Calculated properties

Compound & Space group & System & Method & Calculated band gap [eV] & lab value \\
\hline
MgAl2HfO6 & R3 & on the lattice of MgGa2HfO6 & SCAN & 5.58 & - \\
tetragonal YNbO$_4$ & I4$_1$/a & - & r2SCAN meta-GGA & 4.33 & YNbO4 (monoclinic fergusonite, C2/c): band gap 4.55 eV (powder, UV-vis diffuse reflectance) \\
rhombohedral Au$_2$Cu$_2$SnSb & R3m & - & r2SCAN meta-GGA & 0.00 & - \\
tetragonal TiPtAu & P4/nmm & - & PBEsol+DMFT & 0.00 & - \\